First-principles data

With r2SCAN+rVV10, we obtain for cubic columbium carbide a volume of 11.4 Å³ per atom. As measured, it has a volume of 11.16 Å³/atom (diffraction).
With GGA-PBEsol, we obtain for Ga4SnO8 in C2/m a volume of 11.6 Å³ per atom.
With PET-OMat-S (machine-learned potential), we obtain for In2HfWO7 in Cm a volume of 15.6 Å³ per atom.
With GGA-PBEsol, we obtain for Cr3Ga in Pm-3n a volume of 11.7 Å³ per atom. In experiments on it, the volume is 12.58 Å³/atom (diffraction).
Calculations on Mg5ZnO6 in C2/m (-3.6% [100] uniaxial strain) with GGA-PBEsol yield a volume of 9.2 Å³ per atom.
With GGA-PBE, we obtain for AlAsO4 (aluminum orthoarsenate) in I-4 (under biaxial strain of +0.8% in the (001) plane) a volume of 16.8 Å³ per atom. In the lab, unstrained AlAsO4 (P3121) shows a volume of 13.66 Å³/atom (diffraction).
Calculations on PtNiS2 in Pmmm (+1.5% biaxial strain in the (001) plane) with SevenNet-l3i5 (machine-learned potential) yield a volume of 17.8 Å³ per atom.
Calculations on CSi2 in I-4m2 with GFN1-xTB (tight binding) yield a volume of 14.3 Å³ per atom.
With MACE-MPA-0 (machine-learned potential), we obtain for hexagonal niobium disilicide a volume of 14.7 Å³ per atom. In the lab, NbSi2 (P6422) shows a volume of 14.60 Å³/atom (diffraction).
Calculations on Ti in Im-3m with DFT-LDA yield a volume of 15.9 Å³ per atom. Experimentally, it has a volume of 17.68 Å³/atom (298 K, diffraction).
Calculations on In3GaTe2Se2 in Cm with PET-MAD-S 1.6+D3(BJ) (machine-learned potential) yield a volume of 31.6 Å³ per atom.
With rigid-ion Morse (force field), we obtain for Mg2Zn3O5 in R3m (+0.8% biaxial strain in the (0001) plane) a volume of 11.9 Å³ per atom.
With MACE-MPA-0 (machine-learned potential), we obtain for Fe2CoPd in Cmmm a volume of 12.9 Å³ per atom.
With revPBE, we obtain for Cu2TlSe2 in I4/mmm a volume of 23.3 Å³ per atom.
Calculations on AsTe in Fm-3m (+0.5% biaxial strain in the (001) plane) with SevenNet-l3i5 (machine-learned potential) yield a volume of 26.4 Å³ per atom.
Calculations on ZrWO5 in Pmn21 (+3.6% biaxial strain in the (010) plane) with GGA-PBEsol (remark: doubtful: the cell's symmetry or starting geometry may have kept it from a lower structure) yield a volume of 15.0 Å³ per atom.